First-principles data

compound, space group, system, observed, theory, remark, atomic volume [Å^3/atom]
Al₉CoY, P6₃/mmc, -, -, DFT (PBE), -, 17.5
NiCo₃Si₈, R3̄m, +0.5% uniaxial deformation along [112̄0], -, DFT (PBE), -, 12.9
MoTiN, P3m1, -, -, TPSS, -, 12.2
Ir2TlPb2, P-3m1, -, -, DFT (PBEsol), -, 21.4
CsMn2P2, I4/mmm, -, volume 23.87 Å³/atom (diffraction), PET-OMat-S (machine-learned potential), -, 21.7
antifluorite K₂Te, -, +0.5% isotropic strain within the (110) plane, unstrained K2Te (Fm-3m): volume 45.15 Å³/atom (diffraction), DFT (PBE), -, 46.9
low cristobalite (SiO₂), -, -, volume 14.27 Å³/atom (diffraction), PBE+D3, -, 13.0
NiPtSi₂, Pm, -, -, PET-OMat-S (machine-learned potential), -, 13.8
Mo₂VN₃, P6̄m2, +1.6% isotropic strain within the (112̄0) plane, -, PET-OMat-S (machine-learned potential), -, 9.8
L21 Ni₂MnGe, -, -, -, DFT (r2SCAN), -, 12.0
WZrTe₄, P2/m, -, -, optB88-vdW, -, 29.1
Al3PAs2, I-4m2, -1.5% uniaxial strain along [100], -, GFN1-xTB (tight binding), -, 21.4
SnZn₂SiN₄, Pc, -, -, MACE-MPA-0 (machine-learned potential), -, 12.3
Ta₂SrLi₂S₇, I4/mmm, at p = 4 GPa, -, DFT (PBE), -, 19.1
Co₃Fe₄Mn, Cmm2, +1.5% isotropic strain within the (001) plane, -, MACE-MPA-0 (machine-learned potential), -, 11.8
PbCs₄Cl₆, R3̄c, -1.6% isotropic strain within the (112̄0) plane, -, PET-OMAD-S (machine-learned potential), -, 36.1
rutile RuO₂, -, -2.4% isotropic strain within the (001) plane, unstrained RuO2 (P42/mnm): volume 10.45 Å³/atom (diffraction), PET-OMAD-S (machine-learned potential), -, 10.0
LiPd2Sb, Fm-3m, -, -, DFT (PBE), -, 16.2
MnV₄Sb₂, I4/mcm, -, -, DFT (PBE), -, 16.5
Fe9PtPd2, P4/mmm, -1% biaxial strain in the (001) plane, -, DFT (PBEsol), -, 12.5
Cu₃Pt₃Si₂, Pmmm, -, -, DFT (PBE), -, 13.6
NbZrHf₂O₈, Pmm2, +1.2% uniaxial deformation along [001], -, DFT (PBEsol), -, 10.8
γ-MgH₂, -, +1% isotropic strain within the (001) plane, unstrained MgH2 (P42/mnm): volume 10.27 Å³/atom (diffraction), SevenNet-l3i5 (machine-learned potential), -, 10.2
L12 FePt3, Pm-3m, -, volume 14.42 Å³/atom (diffraction), CHGNet 0.3.0 (machine-learned potential), not the ground state, 14.7
orthorhombic ZnSiN2, Pna21, -1% uniaxial strain along [001], -, PBE+D3, -, 10.4
Hf4Zr3Mn, Pmm2, -, -, MACE-MPA-0 (machine-learned potential), -, 21.7
CdZnTe2, I4/mcm, -, -, PET-OMAD-S (machine-learned potential), -, 24.7
HfWSe₂Te₂, P6̄m2, +2% uniaxial deformation along [112̄0], -, r²SCAN+D3(BJ), -, 24.9
α-GaPO₄, -, -1.5% isotropic strain within the (0001) plane, "unstrained GaPO4 (P3121): volume 12.60 Å³/atom (173 K, diffraction)", DFT (PBE), -, 13.3
SnZnNa₂O₄, P1̄, -, -, DFT (PBEsol), -, 11.5
Hf₂PbCaO₆, P4/mmm, -, -, MACE-MPA-0 (machine-learned potential), -, 14.1
In₂AgAu₂, P3m1, at p = 2 GPa, -, PBE+D3(BJ), -, 19.7